Ac$_2$ScAlO$_6$ (No. 148) by HSE06 → computed min. direct gap 5.77 eV
SrC$_2$ (strontium carbide) (No. 12) by HSE06 → computed min. direct gap 3.99 eV
Li$_3$GeS (No. 166) by HSE06 → computed min. direct gap 1.50 eV, computed E$_{gap}$ with SO coupling 1.22 eV
SnB$_2$O$_4$ (No. 40) by HSE06 → computed min. direct gap 4.74 eV, computed E$_{gap}$ with SO coupling 4.61 eV
Ca$_2$OSe (No. 59) by HSE06 → computed min. direct gap 3.20 eV, computed E$_{gap}$ with SO coupling 3.15 eV
Hf$_3$SnO$_8$ (No. 3) by HSE06 → computed min. direct gap 5.63 eV, computed E$_{gap}$ with SO coupling 5.51 eV
KNaCdTe2 (Cmc21) by HSE06 → computed min. direct gap 2.11 eV
rhombohedral aluminium fluoride by HSE06 → computed min. direct gap 10.52 eV; vs observed: band gap = 11.0 eV (approximate value)
orthorhombic sodium hydroxide by HSE06 → computed min. direct gap 4.92 eV
CaBAsO$_5$ (No. 144) by r²SCAN → computed min. direct gap 4.50 eV
tetragonal strontium nickel tungstate by HSE06 → computed min. direct gap 4.33 eV; vs observed: band gap = 3.3 eV (powder, UV-vis diffuse reflectance)
scheelite-type HfSiO4 (I41/a) by PBE0 → computed min. direct gap 7.65 eV, computed E$_{gap}$ with SO coupling 7.48 eV, mass density 7.73 g cm⁻³, E$_{compound}$ − E$_{competing}$ phases 77 meV atom⁻¹; vs observed: density = 7.76 g/cm³ (scheelite type); HfSiO4 (amorphous): band gap = 6.0 eV
ordered Ga$_{0.5}$Al$_{0.5}$SiCN (No. 6) by r²SCAN → computed min. direct gap 3.64 eV
Sn$_2$(CN$_2$)$_3$ (No. 161) by r²SCAN → computed min. direct gap 1.87 eV
Sr$_4$Ta$_4$O$_{13}$(O$_2$) (No. 8) by HSE06 → computed min. direct gap 4.23 eV
Mg$_{10}$ZnO$_{10}$(OH)F (No. 166) by HSE06 → computed min. direct gap 5.11 eV
CdF2·H2O (P21) by r2SCAN+rVV10 → computed min. direct gap 4.25 eV
Si$_2$As$_2$O$_7$ (No. 2) by HSE06 → computed min. direct gap 5.45 eV
Ge$_8$AsTe (No. 36) by HSE06 → computed min. direct gap 0.87 eV
Ca$_7$Ge$_2$S$_6$ (No. 166) by HSE06 → computed min. direct gap 1.70 eV, computed E$_{gap}$ with SO coupling 1.25 eV
ordered Rb$_{0.5}$Na$_{0.5}$CaI$_3$ (No. 148) by HSE06 → computed min. direct gap 5.13 eV
TaSb$_3$O$_8$ (No. 7) by HSE06 → computed min. direct gap 3.85 eV
Cs$_4$TeO$_5$ (No. 79) by HSE06 → computed min. direct gap 3.62 eV
Cs$_2$InRhTe$_2$Se$_2$ (No. 166) by HSE06 → computed min. direct gap 1.06 eV, computed E$_{gap}$ with SO coupling 0.71 eV
Na$_2$CdGeO$_4$ (No. 121) by r²SCAN → computed min. direct gap 2.77 eV
Mg$_3$B$_2$N$_4$ (No. 68) by HSE06 → computed min. direct gap 4.27 eV, mass density 1.93 g cm⁻³, E$_{compound}$ − E$_{competing}$ phases 59 meV atom⁻¹
Ac2BeO4 (P21/c) by HSE06 → computed min. direct gap 5.48 eV, computed E$_{gap}$ with SO coupling 5.39 eV
ordered ZnGe$_{0.5}$Si$_{0.5}$P$_2$ (No. 82) by HSE06 → computed min. direct gap 2.07 eV, computed E$_{gap}$ with SO coupling 1.87 eV
Li$_3$CaLuSiN$_4$ (No. 12) by HSE06 → computed min. direct gap 2.54 eV, computed E$_{gap}$ with SO coupling 2.43 eV
ordered Mg$_{0.25}$Zn$_{0.75}$Te$_{0.25}$S$_{0.75}$ (No. 160) by r2SCANh → computed min. direct gap 1.50 eV, computed E$_{gap}$ with SO coupling 1.20 eV, mass density 4.09 g cm⁻³, E$_{compound}$ − E$_{competing}$ phases 75 meV atom⁻¹
BaLaMgAsO6 (F-43m) by HSE06 → computed min. direct gap 4.67 eV, computed E$_{gap}$ with SO coupling 4.66 eV
TaAsO4 (Pmna) by HSE06 → computed min. direct gap 4.32 eV, computed E$_{gap}$ with SO coupling 3.75 eV